HSE06 predicts that orthorhombic Pb₃SnSeTe₂S in No. 25 (Pmm2 configuration, 62% heteroatomic pairs) has a calculated VBM–CBM gap of 0.48 eV.

r²SCAN gives cubic MgTaCu₄ in No. 216 (+1.5% biaxial strain parallel to (001)) a calculated VBM–CBM gap of 0.00 eV.

AM05 gives tetragonal MnRu₃Ga₄ in No. 123 a calculated VBM–CBM gap of 0.00 eV.

SCAN+rVV10 predicts that rhombohedral HfSTe in No. 166 (at 4 GPa) has a calculated VBM–CBM gap of 0.00 eV.

r²SCAN-L gives hexagonal ZrTaGa₄ in No. 191 a calculated VBM–CBM gap of 0.00 eV.

RS-DDH predicts that tetragonal Rb₂TeCl₄Br₂ in No. 139 (uniaxial [110] strain of -0.8%) has a calculated VBM–CBM gap of 3.87 eV.

WC gives trigonal PdPt₂NiGe₂ in No. 156 a calculated VBM–CBM gap of 0.00 eV.

HSE06 gives hexagonal CePt₂Al₃ in No. 191 a calculated VBM–CBM gap of 0.00 eV.

r²SCAN+D3(BJ) gives TiPt2Se4Te2 in Cm a calculated VBM–CBM gap of 0.00 eV.

HSE06+D3(BJ) predicts that rhombohedral lutetium(III) sulfide in No. 166 has a calculated VBM–CBM gap of 3.04 eV. In the lab, Lu2S3 (R-3c) shows a band gap of 3.44 eV (295 K, optical absorption edge).

optPBE-vdW predicts that PdCu2Sn4 in C2/m has a calculated VBM–CBM gap of 0.00 eV.

HSE06 gives monoclinic BaSrZnLaTe₄ in No. 10 a calculated VBM–CBM gap of 0.00 eV.

HSE06 predicts that Fe3Pt4In in Pmmm (on the lattice of Fe3Pt4Al) has a calculated VBM–CBM gap of 0.00 eV.

SOGGA gives orthorhombic Zr₄N₄AtI₃ in No. 42 a calculated VBM–CBM gap of 1.01 eV.

PBEsol+DMFT gives tetragonal FePt₃ in No. 139 (remark: not the ground state) a calculated VBM–CBM gap of 0.00 eV.

HSE06 gives monoclinic RbVCl₆ in No. 12 a calculated VBM–CBM gap of 2.08 eV.